Comparing methods with experiment: volume

### monazite-type LaVO4
| source | value | notes |
|---|---|---|
| expt. | 13.90 Å³/atom | 293 K, diffraction |
| PBE | 14.24 Å³/atom | calculated |
| HSE06 | 13.91 Å³/atom | calculated |
| PBE0 | 13.9 Å³/atom | calculated |

### GdIr2B2 (Fddd)
| source | value | notes |
|---|---|---|
| expt. | 14.56 Å³/atom | diffraction |
| PBE | 14.89 Å³/atom | calculated |
| r2SCAN | 14.69 Å³/atom | calculated |
| PBE+U | 14.93 Å³/atom | calculated |

### CdCr2Se4 spinel
| source | value | notes |
|---|---|---|
| expt. | 22.07 Å³/atom | diffraction |
| r2SCAN | 22.56 Å³/atom | calculated |
| PBE | 22.89 Å³/atom | calculated |
| PBE0 | 22.53 Å³/atom | calculated |

### C10H8Cl3NOS (P-1)
| source | value | notes |
|---|---|---|
| expt. | 12.88 Å³/atom | 298 K, diffraction |
| r2SCAN+rVV10 | 12.03 Å³/atom | calculated |